YAl3Ge3 (space group R-3); r2SCAN; highest Γ-point phonon frequency without LO–TO splitting 328 cm^-1; lowest optic-mode frequency ω_opt,min 82 cm^-1; vibrational frequency of yttrium moving in phase with its own copies 132.9 cm^-1
(02-1)-oriented AlCu5Pt4 surface (space group P-1, #2); r2SCAN; work function φ 5.12 eV
MoF6 (space group Pnma), (100) surface; r²SCAN+rVV10; γ_surf 0.14 J m⁻²
Sr5Ir6O18 (space group Im-3), (310) surface; r2SCAN; γ_surf 0.77 J m⁻²
(112)-oriented NbNa2RbO4 surface (space group I-42m, #121); r2SCAN; γ_surf 0.59 J m⁻²
W2InNaO8 (space group P2/c, #13); r2SCAN; calculated minimum direct energy gap 3.75 eV; calculated band gap including spin-orbit coupling 3.69 eV
Mg3Nb6O11 (space group P-3m1), start: r²SCAN; GW (G0W0@r²SCAN); calculated bandgap energy 1.21 eV
K2SrS2O8 (space group C2, #5); r²SCAN, of the electrons alone, at long wavelengths; double refraction 0.023; refractive index 1.575; vs measured: K2SrS2O8 (kalistrontite, R-3m): refractive index 1.569 (at 589 nm)
(0001)-oriented Zr7Hf surface (space group P-6m2, #187); r2SCAN; γ_surf 1.78 J m⁻²
ZnBeSe2 (space group P-4m2); HSE06; calculated bandgap energy 3.50 eV
Sn4Cu3BaO12 (space group Im-3, #204); r²SCAN+U; compression modulus 194 GPa
BiRuTe (space group P21/c); derived from AMSET without the carriers' screening of phonons (r²SCAN's bands fitted to HSE06's, with spin-orbit coupling), and from the phonons' Boltzmann equation (r²SCAN); dimensionless figure of merit at 600 K, optimised over electron concentration, with the phonon thermal conductivity scaled from 300 K 0.312
KSmS2 (space group R-3m); HSE06 (remark: 4f levels left out); calculated minimum direct energy gap 3.80 eV; calculated band gap including spin-orbit coupling 3.13 eV
CaV2As2O8F2 (space group C2, #5); r²SCAN+U, at 300 K with vibrations; vibrationally corrected r²SCAN+U equilibrium volume at 300 K 13.17 Å³ per atom
VBa2O4 (space group I4/mmm, #139); r2SCAN; maximum local magnetic moment 0.75 μB; saturation magnetization 0.00 T; lowest energy among non-FM spin configurations, referenced to FM -65 meV per magnetic atom
Li2GeTe3 (space group Cmc2_1, #36); HSEsol; magnetic moment per atom 0.00 Bohr magnetons per atom
Sn7Ir5 (space group I4mm, #107); r2SCAN; average interband ε_2 from 800 to 2500 nm 15.7; average C_abs/V of a small sphere in water (λ = 700–1350 nm) 3.4 μm² per μm³; average C_abs/V of a small sphere in water (λ = 400–700 nm) 10.5 μm² per μm³
LiMgAsO4 (space group Pnma); r²SCAN+U; lattice thermal conductivity along the a axis at 300 K from the Boltzmann transport equation with r2SCAN+U 2.48 W m⁻¹ K⁻¹; κ_lat,b (300 K, BTE, r²SCAN+U) 4.02 W m⁻¹ K⁻¹; κ_ph ∥ c (300 K, BTE, r2SCAN with Hubbard U) 3.74 W m⁻¹ K⁻¹; maximum directional κ_L at 300 K from the r2SCAN+U phonon Boltzmann transport equation 4.02 W m⁻¹ K⁻¹; r2SCAN+U BTE phonon MFP at 50% thermal conductivity accumulation at 300 K 21.2 nm; average lattice thermal conductivity of the isotopically pure crystal at 300 K (BTE, r2SCAN+U) 3.43 W m⁻¹ K⁻¹
Ga4HgSb4Te (space group R3m, #160); HSE06; enthalpy of formation -0.25 eV atom⁻¹
ZrLaSbO6 (space group P312, #149); r2SCAN (remark: without LO-TO splitting); highest optical phonon frequency at Γ 658 cm^-1
AlIn3P4 (space group P-43m, #215); r²SCAN+rVV10; calculated bandgap energy 1.72 eV; vs measured: AlIn3P4 (alloy, P63mc): band gap 2.05 eV (nanostructure, 300 K, cathodoluminescence)
Fe5B6 (space group Cmmm, #65); r2SCAN; atomic volume 7.8 Å³ per atom
Ti6Si2B (space group P-62m); r2SCAN; electron-phonon resistivity at 300 K 27.9 μΩ cm
(100)-oriented Mo2GaLiO8 surface (space group P-1, #2); r2SCAN; γ_surf 0.37 J m⁻²